Computed values

compound & space group & system & functional & remark & result & observed \\
\hline
Cu2P & Fm-3m, no. 225 & - & PET-OMAD-S (machine-learned potential) & - & bulk modulus 127 GPa & - \\
Sn2HfSiO6 & R3 & - & PBEsol & - & mean electron mass 0.97 m_e & - \\
TiPtAu2 & P4/mmm & - & PET-OMat-S (machine-learned potential) & - & energy of formation -0.30 eV/atom & - \\
SnSi5 & Imm2 & on the lattice of GeSi5 & LDA & doubtful: the gap is so narrow that the bands may be crossed or inverted & calculated smallest direct gap 0.377 eV & - \\
fcc platinum & - & +3% uniaxial strain along [111] & r2SCAN+rVV10 & - & volume 15.3 Å³/atom & unstrained Pt (Fm-3m): volume 15.08 Å³/atom (diffraction) \\
ordered GaP0.8As0.2 & R3m, no. 160 & - & SevenNet-0 (machine-learned potential) & - & shear modulus (Hill average) 28.49 GPa; Young's modulus (Hill average) 75.22 GPa; elastic constant C11 108.7 GPa; elastic constant C12 50.42 GPa; elastic constant C13 47.61 GPa; elastic constant C33 118.2 GPa & - \\
Co2CeMgP2 & P-3m1, no. 164 & - & HSE06 & doubtful: it includes the strain energy of another functional's geometry & energy of formation -0.68 eV/atom & - \\
TlHF2 & R-3m, no. 166 & +1% uniaxial strain along [0001], other dimensions held & PBEsol & without LO-TO splitting & top optical phonon 1433 cm-1 & - \\
ZnGaHf & Imma, no. 74 & - & PBEsol & - & longitudinal speed of sound in a polycrystal 4.726 km/s; transverse speed of sound in a polycrystal 2.798 km/s; elastic Debye temperature 366.3 K & - \\
CaHfGa & P4/nmm & - & r2SCAN & - & resistivity times mean free path, ρλ (along c) 68.95 10⁻¹⁶ Ω m² & - \\
TiGe2C3 & P63mc, no. 186 & - & DD-r2SCANH & - & calculated smallest direct gap 2.422 eV & - \\
Zn6SeTe5 & P-4m2 & - & optB86b-vdW & - & mean electron mass 0.09 m_e & - \\